DFT results

[r2SCAN] Cs3FeCl2F4 [P4/mmm]: volume per atom = 23.6 A^3/atom
[HSE06+D3] RbSnF3 [R3m]: volume per atom = 21.0 A^3/atom; vs experiment: RbSnF3 (P21/c): volume 20.64 Å³/atom (296 K, diffraction)
[r²SCAN+U] CsMnF4 [Pmma]: volume per atom = 16.6 A^3/atom; vs experiment: CsMnF4 (P4/nmm): volume 16.66 Å³/atom (diffraction)
[r2SCAN] Cs3Ca2Br4Cl3 [I4/mmm]: volume per atom = 37.8 A^3/atom